DFT results

With HSE06, we obtain for Ag2MgCl4 (Fd-3m, #227) a theoretical min. direct gap of 3.93 eV.
With r2SCAN, we obtain for Mo6RhGa (Pm-3, #200) a mean atomic volume of 15.1 Å³ per atom.
With r2SCAN+rVV10, we obtain for Bi8Mo4O23(O2) (P1, #1) a net magnetic moment μ of 0.00 Bohr magnetons per atom.
Calculations on MnTiF8 (C2/m, #12) with r2SCAN+rVV10 yield a mean atomic volume of 11.8 Å³ per atom.
Calculations on AgHg2AlO4 (P-421c) with r2SCAN+rVV10 yield an elastic shear modulus of 21 GPa and a Young's modulus of elasticity of 57 GPa.
Calculations on the (110) surface of Mg2CdTe3 (Cmc21) with r2SCAN+rVV10 yield a valence band maximum below the vacuum level of 6.05 eV.
With PBEsol, we obtain for Y5Sn4 (Pnma, #62) a mean atomic volume of 27.2 Å³ per atom.
With r2SCAN, we obtain for Mg4In2N (I41/amd, #141) a ΔEf of -0.40 eV atom⁻¹.
With r2SCAN+rVV10, we obtain for SrLaSbO (P4/nmm, #129) a ΔEf of -2.36 eV atom⁻¹.
Calculations on La2PaO3Te2 (P4/nmm, #129) with r2SCAN yield a mass density of 7.71 g/cc, an energy relative to the most stable decomposition products of 68 meV per atom, an energy of cohesion of 6.40 eV atom⁻¹ and an electronic DOS g(EF) of 0.12 per eV per atom.
Calculations on K2PdSnS4 (I4/mcm) (start: r²SCAN) with GW (G0W0@r2SCAN) yield a theoretical band gap of 2.76 eV.
With r2SCAN, we obtain for Cr3Ru2Ge2 (P4/mmm, #123) an elastic shear modulus of 104 GPa and a Young's modulus of elasticity of 251 GPa.
Calculations on CuV2O6 (C2/c) with HSE06 (remark: the magnetic order is undecided) yield a maximum local moment m_max of 0.77 Bohr magnetons and a μ0M of 0.00 T. In experiments on CuV2O6 (triclinic, P-1), the ordered moment is 0.72 μB (for Cu, 0 K, powder neutron diffraction with NMR extrapolation).
With r2SCAN+rVV10, we obtain for SbO2(OH)·H2O (P21, #4) an elastic shear modulus of 49 GPa and a Young's modulus of elasticity of 121 GPa.
Calculations on SrAlSiN3 (Cc) with HSE06 yield a theoretical min. direct gap of 4.73 eV.
Calculations on Zn2GaPN4 (I-4, #82) with r2SCAN+rVV10 yield a mean atomic volume of 10.5 Å³ per atom.